Simulation summary

C4H16CaCl2N8O4 (P2_1/c) by r2SCAN+rVV10 -> hole mass along an axis tilted 12° from [101] 4.0 m₀, hole mass along an axis tilted 8° from [10−1] 8.1 m₀, m*_h,b 19 m₀
K3Tl2InO6 (C2/m) by DFT-r2SCAN -> splitting of the top two valence bands 0.00 eV
C10H6Te2 (P-1) by r2SCAN+rVV10 -> conduction-band effective mass at 18° from the a axis 1.1 m₀, m_e* at 18° from the (010) plane normal 2.5 m₀, m_e* at 4° from the ab-plane normal 9.2 m₀
CaMn2PuO6 (Cm) by r2SCAN+U -> magnitude of the Mn spin magnetic moment with spin-orbit coupling 3.32 μ_B, magnitude of the Pu spin magnetic moment with spin-orbit coupling 3.84 μ_B, net spin magnetic moment including spin–orbit interaction 11.84 μB per formula unit
K2OsBr2Cl4 (C2/m) by r2SCAN+rVV10 -> ΔE_hull 2 meV per atom, atomisation energy per atom 3.41 eV atom⁻¹, density 3.94 g/cm³, ΔE_f with SOC -1.343 eV atom⁻¹
Rb3Ag2PdCl9 (P-3m1) by r2SCAN+rVV10 -> L* (CIELAB colour) 62, redness (a*) 2, CIE 1976 b* coordinate 32, chroma in the CIE L*a*b* colour space 32
Fe2As (F-43m) by DFT-r2SCAN -> cell volume per atom 14.3 Å³ per atom [lab value: Fe2As (P4/nmm): volume = 13.10 Å³/atom (diffraction)]
Ca2Pd4Ge3As (P-4m2) by DFT-r2SCAN -> 11 component of the elastic stiffness tensor in Voigt notation 119 GPa, 12 component of the elastic stiffness tensor in Voigt notation 72.4 GPa, 13 component of the elastic stiffness tensor in Voigt notation 96.7 GPa, 33 component of the elastic stiffness tensor in Voigt notation 134 GPa, 44 component of the elastic stiffness tensor in Voigt notation 18.4 GPa, 66 component of the elastic stiffness tensor in Voigt notation 16.4 GPa
YCo2SnC (Cmcm) by DFT-r2SCAN -> ε_2^inter(3 eV) 12, ε_2^inter(5 eV) 8.4
C11H15AgCl2N2O6S (P2_1) by r2SCAN+rVV10 -> number of electrons in occupied 2p states per N atom 3.8, centre of gravity of the occupied N 2p states with respect to the top of the valence band -5.52 eV, number of electrons in occupied 1s states per H atom 0.5, centre of gravity of the occupied H 1s states with respect to the top of the valence band -7.13 eV, number of electrons in occupied 3p states per S atom 1.3, centre of gravity of the occupied S 3p states with respect to the top of the valence band -7.39 eV
EuBr2·H2O (Pnma) by DFT-r2SCAN -> ΔE_hull 0.0 meV per atom, atomisation energy per atom 3.78 eV atom⁻¹, density 4.90 g/cm³
PbY2O4 (Fd-3m) by DFT-r2SCAN -> distance between the nearest yttrium and oxygen atoms 2.29 Å, distance between the nearest lead and oxygen atoms 2.43 Å
TaCrSi4 (C2/m) by DFT-r2SCAN -> mean atoms-in-molecules (AIM) charge on Ta 0.89 e, mean atoms-in-molecules (AIM) charge on Cr 0.44 e, mean atoms-in-molecules (AIM) charge on Si -0.33 e
PrNdNb2O8 (I-4) by DFT-r2SCAN -> conduction-band effective mass 2.70 m₀
BaCa2IrO5 (Immm) by DFT-r2SCAN -> real relative permittivity (n² − k²) at 633 nm 3.5, absorptive part ε_2 of the complex permittivity for 633 nm light 0.15
LaPtGa (P-6m2) by DFT-r2SCAN -> real relative permittivity (n² − k²) at 633 nm -8.3, absorptive part ε_2 of the complex permittivity for 633 nm light 12
Mg5ZrAg6 (Immm) by DFT-r2SCAN -> real relative permittivity (n² − k²) at 633 nm -15, absorptive part ε_2 of the complex permittivity for 633 nm light 18
LaRhSe3 (Pnma) by DFT-r2SCAN -> splitting of the top two valence bands 0.16 eV
La2Pd9Al16 (Immm) by DFT-r2SCAN -> mean atoms-in-molecules (AIM) charge on La 1.49 e, mean atoms-in-molecules (AIM) charge on Pd -2.98 e, mean atoms-in-molecules (AIM) charge on Al 1.49 e
NiCo2S4 (P4_122) by DFT-r2SCAN -> magnetisation μ_0M 0.18 T, spin polarization ratio at the Fermi level -35 %
Mn3Sb5O9I3 (P-1) by r2SCAN+U+rVV10 -> heat of formation -1.47 eV atom⁻¹
Pu3I7Cl (P3m1) by r2SCAN+rVV10 -> total magnetic moment per atom 1.45 μB per atom
YSc3Fe (Pm-3m) by DFT-r2SCAN -> 11 component of the elastic stiffness tensor in Voigt notation 80.6 GPa, 12 component of the elastic stiffness tensor in Voigt notation 40.8 GPa, 44 component of the elastic stiffness tensor in Voigt notation 35.5 GPa
Y2CuAl3 (P3m1) by DFT-r2SCAN -> number of electrons in occupied 4d states per Y atom 2.2, occupied Y 4d band center relative to the Fermi level -1.94 eV, number of electrons in occupied 3d states per Cu atom 9.7, occupied Cu 3d band center relative to the Fermi level -2.95 eV, number of electrons in occupied 3p states per Al atom 2.4, occupied Al 3p band center relative to the Fermi level -2.30 eV